Crystal; Space group; System; Functional; Result; observed
monoclinic CuGaSSe(010) slab; Cc, no. 9; 3.8 Å film; hybrid DFT (HSE06); computed smallest direct gap 3.147 eV; bulk CuGaSSe (I-42d): band gap = 2.08 eV (experimental value quoted from Samanta)
trigonal titanium tantalum niobium carbide (TiTaNbC3); P3m1, no. 156; (11-20) slab, 4.6 Å film; DFT (LDA); surface energy 4.04 J/m2; -